DFT results

ZnSnF6 (zinc hexafluorostannate) [Fm-3m, cubic] was studied in MS1, where its E_form equals -2.4 eV atom⁻¹. Within DFT-PBEsol, LuTi2Ga4 [I4/mmm, tetragonal] (uniaxially strained by +3.6% along [001], zero transverse strain) (remark: without LO-TO splitting) is found to have a maximum zone-center phonon frequency (no LO-TO splitting) of 279 1/cm. Within DFT-HSE06, ZrZnGe2 [P4/nmm] is found to have a wavenumber of the lowest-lying optical phonon at the Brillouin zone centre (negative if imaginary) of 91.05 1/cm. In3AlP2Sb2 [Pmm2, orthorhombic] was studied in DFT (LDA) (remark: doubtful: it includes the strain energy of another functional's geometry), where its E_form equals -0.2 eV atom⁻¹. Within DFT-PBEsol, rock-salt zinc selenide ((001)-plane biaxial strain: +1%) is found to have a volume of 19 Å³ per atom. Experimentally, unstrained ZnSe (F-43m) has a volume of 22.76 Å³/atom (diffraction). NbMoPt4 [Pmmm] was studied in PET-MAD-S 1.6 (machine-learned potential), where its shear modulus (VRH average) equals 116.6 GPa, its Young's modulus (Voigt–Reuss–Hill average) equals 298.4 GPa, its Hill-averaged Poisson ratio equals 0.279, its longitudinal wave speed cL in a polycrystal equals 4.694 km/s, its transverse wave speed cT in a polycrystalline solid equals 2.598 km/s and its Debye temperature from elastic wave velocities equals 345.5 K. Within DFT-PBEsol, Hg2Zn4S5Se [R3m] is found to have a mh* (harmonic average over directions) of 0.257 m₀, a shear modulus (VRH average) of 25.03 GPa, a Young's modulus (Voigt–Reuss–Hill average) of 66.92 GPa, a C11 of 99.11 GPa and a C12 of 51.23 GPa. Within LAK, Zn3CoN [P4/mmm, tetragonal] (+1% strain applied along the [001] axis) is found to have an average DOS within approximately ±0.2 eV of the Fermi level of 0.301 states/eV per atom, a spin polarization near the Fermi level of -19.50 % and a maximum site-projected spin moment of 1.186 Bohr magnetons. CNb2 [P-3m1, trigonal] was studied in vdW-DF-cx, where its average DOS within approximately ±0.4 eV of the Fermi level equals 0.526 states/eV per atom. Ti5Al2 [C2/m, monoclinic] (at 12 gigapascals) was studied in SCAN+rVV10 (remark: doubtful: the average over energy may be far from the value at the Fermi level itself, and can even change the other way), where its average DOS within approximately ±0.2 eV of the Fermi level equals 0.918 states/eV per atom. Within PET-OMat-S (machine-learned potential), RhNiCuGa [F-43m] is found to have a volume of 13 Å³ per atom. Within DFT-PBEsol, YSc3Ga2N6 [P2/m, monoclinic] is found to have a wavenumber of the lowest-lying optical phonon at the Brillouin zone centre (negative if imaginary) of -155.1 1/cm.